## tetragonal Co9 Gd1 Si2 (I4_1/amd, No. 141), Pd_Co defect (12-fold site), 1 in 18
PBEsol results
substitution energy: -0.41 eV

## rhombohedral Al1 Co1 La2 O6 (R-3, No. 148)
HISS results
conduction-band effective mass: 1.25 m_e

## orthorhombic Pt3 Ti5 (Cmmm, No. 65), Co_Pt defect (next to 4 Pt and 8 Ti), 1 in 12
r2SCAN results
D(E) averaged from about 0.4 eV below to about 0.4 eV above E_F: 1.151 states/eV per atom

## MnRuRhSi (F-43m)
r2SCAN results
net magnetic moment μ: 1.01 μB per atom

## orthorhombic Au2 La1 Ni1 (Cmcm, No. 63), (001)-oriented surface, 7.5 Å film
r2SCAN results
D(E) averaged from about 0.2 eV below to about 0.2 eV above E_F: 0.624 states/eV per atom

## orthorhombic Cu1 Fe1 Pt1 (Imm2, No. 44)
LDA results
net magnetic moment μ: 1.06 μB per atom

## tetragonal Ir2 V1 (I4_1/amd, No. 141)
r2SCAN results
net magnetic moment μ: 0.13 μB per atom

## cubic Al1 F6 Na1 Tl2 (Fm-3m, No. 225), neutral Va_Al defect, 40-atom cell, from the pure elements
PET-OMat-S (machine-learned potential) results
formation enthalpy: 12.07 eV

## trigonal Au1 Cu1 Pd1 Sn2 (P3m1, No. 156)
PBEsol results
remark: without LO-TO splitting
ω_max(Γ): 197 cm^-1

## trigonal Al2 Si2 Yb1 (P-3m1, No. 164), (11-20)-oriented surface, 16.5 Å film
PBEsol results
remark: doubtful
D(E) averaged from about 0.2 eV below to about 0.2 eV above E_F: 1.162 states/eV per atom

## monoclinic As1 Ga4 P2 Sb1 (Pm, No. 6), neutral Sb_As defect, 32-atom cell
r2SCAN results
average outward breathing displacement of the defect's nearest neighbours: 0.125 Å
largest displacement of a host atom: 0.138 Å

## trigonal Cu2 Rh1 (P-3m1, No. 164), Fe_Rh defect, 1 in 9
rev-vdW-DF2 results
remark: doubtful
spin polarization near the Fermi level: -6.81 %
M_tot per cell: 3.115 μB

## orthorhombic Bi1 O5 Rb1 Sr2 (Immm, No. 71)
MACE-MPA-0 (machine-learned potential) results
remark: without LO-TO splitting
ω_max(Γ): 560 cm^-1

## monoclinic Br1 Cl2 Tl1 (Cm, No. 8), 2D form, 2 layers
rVV10 results
remark: doubtful
electron affinity χ: 5.81 eV

## Au4 Cu1 Ga1, (010) thin film, about 11 Å thick ({001} on the underlying tetragonal axes), with Pt for the outermost Au
HSE06 results
calculated band gap: 0.00 eV

## CsAgRuBr3Cl3 (P1)
PBEsol results
theoretical density: 3.820 g/cm^3
mean nearest-neighbour (NN) spacing: 2.519 Å
lattice parameter a: 6.657 Å
unit cell dimension b: 6.694 Å
c lattice constant: 7.701 Å
mean nearest-neighbour (NN) separation for chlorine: 2.319 Å

## orthorhombic Ag14 Co1 Ni1 (Cmmm, No. 65)
EAM (force field) results
volume per atom: 16.4 Å3/atom

## trigonal I1 O6 Pt1 Rb1 (P312, No. 149), (11-20)-oriented surface, 7.8 Å film
r²SCAN+D3(BJ) results
VBM depth below vacuum: 6.32 eV

## ringwoodite (Mg2SiO4), As_Si defect, 1 in 8
PBEsol results
substitution energy: 6.04 eV

## cubic Co1 Rh1 Ta1 Zn1 (F-43m, No. 216)
TM results
remark: doubtful: it includes the strain energy of another functional's geometry
formation energy: -0.37 eV per atom

## VMo (P4/nmm), (101) surface, 10.9 Å film
r²SCAN+D3(BJ)+SOC results
WF: 4.17 eV

## orthorhombic Cr2 Fe6 V1 (Immm, No. 71)
r2SCAN results
remark: doubtful
average distance from Fe to its 8 nearest neighbors: 2.500 Å

## monoclinic K2 Sn3 Te5 (C2/m, No. 12), (100)-oriented surface, 13.6 Å film
PBEsol+D3(BJ) results
remark: doubtful: it includes the strain energy of another functional's geometry
E_surf: 0.33 J m⁻²

## triclinic Cl4 N1 V1 (P-1, No. 2), C_N defect, 1 in 6
rVV10 results
M_tot per cell: 1 μB

## D022 TaAl3
r2SCAN results
volume per atom: 15.6 Å3/atom
experiment: volume 15.75 Å³/atom (293 K, diffraction)

## tetragonal Be1 Sb2 Si1 (I-42d, No. 122), (110)-oriented surface, 12.3 Å film
r2SCAN results
E_surf: 0.83 J m⁻²

## trigonal Hf4 S3 Se7 Sn1 (P3m1, No. 156)
HSE06+D3(BJ) results
calculated width of the largest electronic gap close to E_F: 0.961 eV
calculated electronic gap between occupied and empty levels: 0.961 eV

## B2 VRu (Pm-3m, No. 221)
PBEsol results
D(E) averaged from about 0.4 eV below to about 0.4 eV above E_F: 1.604 states/eV per atom

## hexagonal Au1 In6 La6 Ni1 Pt4 (P-62m, No. 189)
PET-OMat-S (machine-learned potential) results
B_0: 78 GPa

## Nb3W3Al2 (R32)
r2SCAN results
formation energy: -0.15 eV per atom

## trigonal Ge1 Pd3 Pt3 Si2 (P3, No. 143), neutral Va_Pd defect, 27-atom cell, from the pure elements
r²SCAN+SOC results
remark: doubtful: it includes the strain energy of another functional's geometry
formation enthalpy: 1.05 eV

## rhombohedral Co3 Ni2 (R-3m, No. 166), (10-11)-oriented surface, 6.3 Å film
MACE-MPA-0 (machine-learned potential) results
E_surf: 2.67 J m⁻²